Simulation summary

According to DFT-PBEsol, NbFe2AlC2 in P6_3/mmc, hexagonal has a bulk modulus of 222 GPa.
According to DFT-r2SCAN, YNiZn4 in P-6m2, hexagonal has a shear modulus of 54 GPa and a Young's modulus of 137 GPa.
At the r2SCAN+rVV10 level, Ag4ZnS3 in Cc shows a density of 6.37 g/cm³, an energy above competing phases of 59 meV/atom and a cohesive energy of 3.21 eV/atom.
According to DFT-r2SCAN, Hf2Ge in I4/mcm, tetragonal has a calculated band gap of 0.00 eV. In experiments on it, the band gap is 0 eV (metallic, no gap).
At the DFT-r2SCAN level, FeCoPd2Pt2 in Amm2 shows a density of 14.11 g/cm³, an energy above competing phases of -8 meV/atom, a cohesive energy of 5.04 eV/atom and a states at Fermi level of 0.40 per eV per atom.
According to DFT-r2SCAN, BiNbO4 in P2_13, cubic has a bulk modulus of 35 GPa.
According to DFT-r2SCAN, Sr2ThSe4 in Pbam, orthorhombic has an energy of formation of -2.22 eV per atom.
According to r2SCAN+U+rVV10, Fe8O9(OH)6 in C2/m has a volume of 9.2 Å³ per atom.
At the DFT-HSE06 level, Al3WO6 in R32, rhombohedral shows a calculated least direct gap of 2.42 eV and a calculated band gap with spin-orbit coupling of 1.78 eV.
At the DFT-HSE06 level, LiLu(NO3)4 in P1 shows an energy of formation of -0.93 eV per atom.
At the DFT-r2SCAN level, Mo3Si in I4/mcm, tetragonal shows a net moment of 0.00 μB per atom.
At the DFT-r2SCAN level, K2ReCl2F4 in P2_1/m, monoclinic (remark: the magnetic order is undecided) shows a net moment of 0.00 μB per atom.